GeBi2Te4 (R3m) | LDA | lowest zone-center optical phonon frequency (negative if imaginary) 37.89 cm^-1
ordered AgAl0.5In0.5 (Pmm2) | PBE+D3 | density of electronic states g(E) within roughly 0.4 eV on either side of the Fermi level 0.294 states/eV per atom
CuSr2O4 (I4/mmm), (001) surface, slab thickness = 18.1 Å | PBE+D3(BJ) | electron work function 3.8 eV
ReMo2S5Se (Cm) | PBE+D3(BJ) | lattice constant a 15.20 Å | cell parameter along the b axis 3.148 Å | cell parameter along the c axis 7.080 Å | volumetric mass density 6.556 g/cm^3 | average nearest-neighbour interatomic distance 2.407 Å | β (conventional cell) 112.6 deg
CsCl-type CdSr, (110) surface, slab thickness = 8.4 Å | r2SCAN | density of electronic states g(E) within roughly 0.2 eV on either side of the Fermi level 0.923 states/eV per atom
PtZrSi (Pnma), (010) surface, slab thickness = 7.8 Å | PBE | surface energy σ 2.2 J/m²
SiP (silicon monophosphide), neutral vacancy on the P sublattice (V_P) (site 1 of 3) in a sheet, cell size N_atoms = 36 | LDA | electron work function 5.3 eV
TlMg2Ba (Fm-3m), (110) surface, slab thickness = 8.1 Å | PBEsol | average nearest-neighbour interatomic distance 3.247 Å | geometric slab thickness excluding atomic radii 6.165 Å | min. internuclear distance 3.175 Å
rock-salt potassium fluoride, (001) surface, slab thickness = 5.4 Å | TPSS | theoretical minimum direct band gap 5.226 eV; vs measured: bulk KF (rocksalt, Fm-3m): band gap 10.7 eV
Sc3Y2N5 (I4/mmm), (110) surface, slab thickness = 4.7 Å | MACE-MPA-0 (machine-learned potential) | surface energy σ 0.9 J/m²
hcp titanium, (0001) surface, slab thickness = 18.3 Å | PBE (remark: doubtful: it includes the strain energy of another functional's geometry) | surface energy σ 2.0 J/m²; vs measured: Ti (P63/mmc): mean surface energy 1.7 J/m²
Nb2Se3 (P21/m), (010) surface, 6.9 Å film | PBE | density of electronic states g(E) within roughly 0.2 eV on either side of the Fermi level 0.459 states/eV per atom
GeSb2Te4 (GST-124) (R-3m), neutral vacancy on the Sb sublattice (V_Sb), 28-atom supercell, referenced to the pure elements | PBE | E_form 0.5 eV
V3Ta3AsP5 (Cm) | PBE | density of electronic states g(E) within roughly 0.4 eV on either side of the Fermi level 0.328 states/eV per atom
demicheleite-(Cl) (bismuth sulfide chloride), P substitutional on S (P_S), site fraction 1/8 | PBE+D3(BJ) | theoretical largest energy gap near the Fermi level 1.521 eV | theoretical energy separation between the highest filled and lowest empty states 0.000 eV; vs measured: undoped BiSCl (Pnma): band gap 1.9 eV (powder)
ordered Ga0.75Al0.25As (P3m1) | r2SCAN | lattice constant a 3.997 Å | cell parameter along the c axis 13.17 Å
CGeSi4 (Imm2), (010) surface, slab thickness = 5.4 Å | PBEsol | surface energy σ 1.3 J/m²
GeSi2N4 (P21/m), (010) surface, 6.0 Å film | PBE | VBM depth below vacuum 6.2 eV
Ti2CuS4 (I4_1/amd), Ga substitutional on Cu (Ga_Cu), site fraction 1/4 | GFN1-xTB (tight binding) | density of electronic states g(E) within roughly 0.4 eV on either side of the Fermi level 1.178 states/eV per atom
tetragonal WSi2 (I4/mmm), (100) surface, 9.7 Å film | optB88-vdW | electron work function 5.1 eV; vs measured: WSi2 (I4/mmm): work function 4.7 eV (approximate mid-value of reported values)
In3ScTe4 (I-42m), (100) surface, slab thickness = 8.3 Å | LDA | VBM depth below vacuum 5.3 eV
orthorhombic GeS (Pnma), sheet, 4 layers | TPSS | E_vac − E_CBM 3.5 eV; vs measured: GeS (Pnma): electron affinity 4.11 eV (photoemission ionisation energy minus band gap)
ordered Sn0.5Ge0.5Te (Cm), (010) surface, slab thickness = 8.6 Å | HSE06@PBE | theoretical bandgap energy 0.8 eV
rhombohedral arsenic, Bi substitutional (Bi_As), site fraction 1/32 | PBEsol | lattice constant a 3.809 Å | cell parameter along the c axis 10.24 Å | average nearest-neighbor distance at the 3-coordinate dopant site 2.758 Å | relative variation of the volume per atom 2.408 %